O3SnZn (R32) / rigid-ion Morse (force field) / Voigt–Reuss–Hill shear modulus 75.57 GPa / VRH Young's modulus 195.8 GPa / stiffness matrix element C11 268.6 GPa / stiffness matrix element C12 112.8 GPa / stiffness matrix element C13 97.57 GPa / stiffness matrix element C33 285.7 GPa
BaSrZrTiO6 (F-43m), -1% biaxial strain in the (001) plane / MACE-MPA-0 (machine-learned potential) / strain energy per atom 2.834 meV/atom / mean in-plane normal stress in the tension-positive convention -3.362 GPa
AsB (P63/mmc), (0001) biaxial strain, ε = -1.5% / LDA / strain energy per atom 12.63 meV/atom / mean in-plane normal stress in the tension-positive convention -7.849 GPa
rhombohedral Br3Cr, -1.5% biaxial (0001) strain at constant perpendicular cell length / rev-vdW-DF2 / mh* (harmonic average over directions) 2.817 m₀ / largest local spin magnetic moment μ_spin 2.893 Bohr magnetons / strain energy per atom 3.137 meV/atom / mean in-plane normal stress in the tension-positive convention -1.229 GPa; vs experiment: unstrained Br3Cr (rhombohedral layered, R-3): ordered moment 2.74 μB (for Cr, 6 K, neutron powder diffraction)
AlAs4Ga2In (Cm), +0.75% uniaxial deformation along [001] / TASK / computed smallest valence-to-conduction band gap at the same k-point 1.796 eV
AlN6Sc5 (C2/m) / GGA-PBEsol / ΔEf -1.9 eV/atom
B2 CoFe (Pm-3m), +3% uniaxial strain along [111], other dimensions held / PET-OMat-S (machine-learned potential) / strain energy per atom 10.27 meV/atom / σ (uniaxial, tension positive) 9.160 GPa
double perovskite AgCl6Rb2Sb / TPSS / electron band mass 0.36 m₀
GaAl2AsSb2 (Imm2) / GGA-PBEsol / min. optical phonon freq. at Γ (imag. as negative) 60.96 1/cm
InAl5 (C2/m), +3% uniaxial strain along [001] / SevenNet-l3i5 (machine-learned potential) / cell volume per atom 18 Å3/atom
Cu3MgO4 (P4mm) / LDA / computed band gap 0.0 eV
In3Al2As3Sb2 (R3m) / PET-OMat-S (machine-learned potential) / ΔEf -0.2 eV/atom